Calculated properties

PBEsol run on (010) Rh2SiGe surface (space group Pmc2_1), 19.3 Å thick film finished: surface energy γ = 2.4 J/m²
r2SCAN run on TaNbN2 (space group P-6m2), (11-20) surface, 4.4 Å film finished: vacuum work function = 4.1 eV
PBEsol run on InAlGaAs3 (space group C222_1) finished: unit cell dimension a = 5.796 Å, unit-cell parameter b = 17.46 Å, cell parameter along the c axis = 5.798 Å, calculated density = 4.939 g/cc, average nearest-neighbor distance = 2.489 Å, minimum atomic pair distance r_min = 2.464 Å
PBEsol run on Cd2PCl, (11-20)-cut slab, ~9 Å thick, indexed on the ordered crystal's axes, outermost P replaced by As finished: calculated Eg (direct) = 0.833 eV
PBE run on (11-20) Ga2Al2SbAs3 surface (space group R3m), 10.4 Å thick film finished: calculated Eg (direct) = 0.927 eV
LDA run on Hg4ZnTe5 (space group Imm2) finished: minimum optical phonon frequency ω_min at the Γ point (imaginary modes negative) = 20.72 1/cm
PET-OMat-S+D3(BJ) (machine-learned potential) run on Ga2TeSe (space group P3m1), sheet, 3 layers finished: cleavage energy Ecl = 0.3 J/m²
HSE06@PBE run on Ba4ICl7 (space group Pm), H_i (q = 0), 24 atoms/cell (remark: doubtful) finished: calculated largest Eg near the Fermi energy = 2.804 eV
r2SCAN run on (100) CaZnBiF surface (space group P4/nmm), 4.2 Å thick film finished: IP = 3.2 eV
PBE run on cubic TaC finished: average DOS within approximately ±0.2 eV of the Fermi level = 0.320 states/eV per atom, mean Fermi speed = 9.457 10⁵ m/s
LDA run on (110) zinc-blende AlP surface, 5.8 Å thick film finished: IP = 5.7 eV
PBEsol run on (0001) trigonal Te surface, 8.0 Å thick film (remark: doubtful) finished: average nearest-neighbor distance = 2.973 Å, minimum atomic pair distance r_min = 2.973 Å
PBE run on InGaZnO4 (space group R3m), neutral O vacancy (next to 3 In and 1 Zn), 28-atom cell finished: mean radial shift ⟨Δr⟩ of the defect's first neighbours (negative if inward) = -0.087 Å, maximum host-atom displacement = 0.253 Å
PET-OMat-S (machine-learned potential) run on (110) L10 NiFe surface (space group P4/mmm), 8.7 Å thick film finished: surface energy γ = 2.5 J/m²
LDA run on CdZnSe2 (space group P-4m2) finished: unit cell dimension a = 4.065 Å, cell parameter along the c axis = 5.832 Å
MACE-MPA-0 (machine-learned potential) run on Ag finished: atomic volume = 18 Å³/atom [expt.: volume 17.06 Å³/atom (diffraction)]